LuSiGeNbO8 (I-4m2), under an applied pressure of 8 GPa by r²SCAN (remark: without LO-TO splitting) => highest-frequency Γ mode without LO–TO splitting 1086 cm^-1
VFe2Al (Fm-3m) by SevenNet-l3i5 (machine-learned potential) (remark: without LO-TO splitting) => highest-frequency Γ mode without LO–TO splitting 357 cm^-1
hexagonal-diamond Ge (P63/mmc) by AM05 (remark: without LO-TO splitting) => highest-frequency Γ mode without LO–TO splitting 286 cm^-1 [experiment: highest zone-centre phonon 299 cm⁻¹ (4-layer polytype, powder, Raman)]
HfGeSi2O8 (I-4m2) by MACE-MPA-0 (machine-learned potential) (remark: without LO-TO splitting) => highest-frequency Γ mode without LO–TO splitting 1053 cm^-1
Sb2AlP2As (I-4m2) by MACE-MPA-0 (machine-learned potential) (remark: without LO-TO splitting) => highest-frequency Γ mode without LO–TO splitting 355 cm^-1
ordered Ta0.75Nb0.25C (Pm-3m), +1.6% (001) biaxial strain by PBE (remark: without LO-TO splitting) => highest-frequency Γ mode without LO–TO splitting 625 cm^-1
Sn2Cd2GeO8 (C2/m) by MACE-MPA-0 (machine-learned potential) (remark: without LO-TO splitting) => highest-frequency Γ mode without LO–TO splitting 699 cm^-1
ScSbSeTe2, freestanding sheet, +1% equibiaxial in-plane strain by SevenNet-0 (machine-learned potential) (remark: without LO-TO splitting) => highest-frequency Γ mode without LO–TO splitting 200 cm^-1